{"compound": "β-VTeO4", "method": "r2SCAN+U", "remark": "the magnetic order is undecided", "maximum local magnetic moment [Bohr magnetons]": 0.70, "net magnetization [T]": 0.14, "energy gain of the FM state over the most stable alternative spin configuration [meV per magnetic atom]": 0.0}
{"compound": "ZrNbMo", "space_group": "P4/nmm", "method": "r2SCAN+rVV10", "remark": "the magnetic order is undecided", "maximum local magnetic moment [Bohr magnetons]": 0.20, "net magnetization [T]": 0.09, "abs(P(EF)) [%]": 1, "energy gain of the FM state over the most stable alternative spin configuration [meV per magnetic atom]": 0.0}
{"compound": "Ba5Cr5O14", "space_group": "P-3m1", "method": "r2SCAN", "remark": "the magnetic order is undecided", "maximum local magnetic moment [Bohr magnetons]": 2.26, "net magnetization [T]": 0.00, "energy gain of the FM state over the most stable alternative spin configuration [meV per magnetic atom]": -82, "experiment": "ordered moment 2.1 μB (5-layer polytype, for Cr, 5 K, neutron powder diffraction)"}
{"compound": "Mn5C2", "space_group": "C2/c", "method": "r2SCAN+rVV10", "maximum local magnetic moment [Bohr magnetons]": 2.96, "net magnetization [T]": 0.21, "abs(P(EF)) [%]": 12, "energy gain of the FM state over the most stable alternative spin configuration [meV per magnetic atom]": -98}